Simulation summary

EAM (force field) gives orthorhombic TiAg2Au in Fmmm, #69 (remark: doubtful: the cell and its end members may not have kept one structure) an energy of mixing from TiAu3 and TiAg3 in the I4/mmm structure of -13.06 meV/atom.

HSE predicts that monoclinic Zn8S6TeSe in Pm, #6 has a theoretical smallest direct gap of 2.804 eV and a hole mass (harmonic mean over directions) of 0.472 m_e.

SevenNet-0 (machine-learned potential) gives rhombohedral Ca2BiSbO6 in R3, #146 a volume of 14.6 Å³/atom.

r²SCAN predicts that hexagonal Hf2N2Se in P6_3/mmc, #194 (-0.75% biaxial strain in the (0001) plane) has a volume of 14.8 Å³/atom.

GGA-PBEsol predicts that monoclinic KNaIn2I3Br in Pm, #6 has a bulk modulus of 15 GPa.

LDA predicts that 2H-CrS2 (remark: without LO-TO splitting) has a highest zone-center phonon frequency of 532 cm-1.

SevenNet-0 (machine-learned potential) gives orthorhombic CsLuGaF7 in Amm2, #38 a volume of 15.4 Å³/atom.

GGA-PBEsol predicts that tetragonal ZnSiN2 in I-42d, #122 (+1.2% biaxial strain in the (001) plane) has a static dielectric constant of 9.8.

HSE predicts that rhombohedral PdPtF6 in R-3, #148 (remark: doubtful: it relaxed to a cell whose proportions differ from the given one's by over 8%) has a volume of 14.6 Å³/atom. Experiment gives it a volume of 13.11 Å³/atom (diffraction).

HSE gives monoclinic In4Al2AsPSb4 in C2, #5 (at 1 GPa) (remark: without LO-TO splitting) a highest zone-center phonon frequency of 353 cm-1.

rVV10 predicts that monoclinic VSn3S5Se3 in Pm, #6 has a density of states within about 0.4 eV of the Fermi level of 0.314 states/eV per atom, a spin polarisation near the Fermi level of 35.02 %, a shear modulus (Hill average) of 15.82 GPa, a Young's modulus (Hill average) of 40.48 GPa, a largest spin moment on one atom of 0.641 μB and a Poisson's ratio (Hill average) of 0.279.

HSE gives Ruddlesden-Popper Sr2TiO4 (+2.25% shear strain between [001] and [110]) a theoretical smallest direct gap of 3.647 eV.

SevenNet-0 (machine-learned potential) gives trigonal Ba3NbSn2O9 in P-3m1, #164 a bulk modulus of 105 GPa.

HSE predicts that rhombohedral Cr3Co4Zn in R-3m, #166 (remark: doubtful: the cell isn't fully relaxed) has a formation energy of 0.36 eV/atom.

MACE-MPA-0 (machine-learned potential) gives monoclinic Zr4CN2O in P2/m, #10 a lowest optical phonon at the zone centre (negative if imaginary) of 126.4 cm⁻¹.

LDA predicts that tetragonal MgWO4 in I4_1/a, #88 has a static dielectric constant of 22.7. As measured, MgWO4 (P2/c) has a static permittivity of 18 (298 K, component eps11, 5-500 kHz).

r²SCAN predicts that cubic Ag4HF3 in Pm-3m, #221 has a formation energy of -0.72 eV/atom.

HSE gives tetragonal Ta2Al3 in P4/m, #83 a density of states within about 0.2 eV of the Fermi level of 0.344 states/eV per atom.

GGA-PBEsol gives tetragonal MnBeZn2O4 in I-42m, #121 (on the lattice of MgBeZn2O4) a theoretical band gap of 0.00 eV.

r²SCAN gives cubic ZnSe in Fm-3m, #225 a density of states within about 0.2 eV of the Fermi level of 0.274 states/eV per atom and a mean Fermi velocity of 4.169 10⁵ m/s.

rev-vdW-DF2 predicts that orthorhombic Ca2BiSb2 in Immm, #71 (-2.4% biaxial strain in the (100) plane) has a density of states within about 0.2 eV of the Fermi level of 0.422 states/eV per atom, an energy relative to the unstrained cell of 6.846 meV/atom and a mean in-plane stress, positive in tension of -1.479 GPa.

r²SCAN gives tetragonal MgInAlSe4 in I-4, #82 (+1.5% biaxial strain in the (110) plane, other dimensions held) a static dielectric constant of 8.3.

HSE predicts that monoclinic BaIn2TeSe3 in C2, #5 (-3% biaxial strain in the (100) plane, other dimensions held) has a theoretical band gap of 2.38 eV.

LDA predicts that hexagonal ZrAuGa in P6_3mc, #186 has a formation energy of -0.72 eV/atom.

rSCAN gives orthorhombic ZrWSi in Ima2, #46 a density of states within about 0.2 eV of the Fermi level of 0.515 states/eV per atom.

PET-OMat-S (machine-learned potential) predicts that triclinic ordered CaAs0.25P2.75 in P1, #1 has a lowest optical phonon at the zone centre (negative if imaginary) of 53.46 cm⁻¹.

HSE predicts that hexagonal V3C2Si in P6_3/mmc, #194 (on the lattice of Ti3C2Si) has a theoretical band gap of 0.00 eV.

PET-MAD-S 1.6 (machine-learned potential) gives BaRaCaSeO6 in F-43m a longitudinal speed of sound in a polycrystal of 5.739 km/s, a transverse speed of sound in a polycrystal of 3.439 km/s and an elastic Debye temperature of 470.2 K.

r²SCAN predicts that trigonal PdAuIn2 in P-3m1, #164 (+3% biaxial strain in the (0001) plane) has a lowest optical phonon at the zone centre (negative if imaginary) of 73.09 cm⁻¹.

GGA-PBEsol predicts that triclinic K3ZnF6 in P-1, #2 has a formation energy of -2.39 eV/atom.

r²SCAN predicts that Na3TeF in Pm-3m (-2.4% biaxial strain in the (001) plane) has a volume of 19.6 Å³/atom.

HSE predicts that cubic NbNi5 in F-43m, #216 (at 2 GPa) has a volume of 11.4 Å³/atom.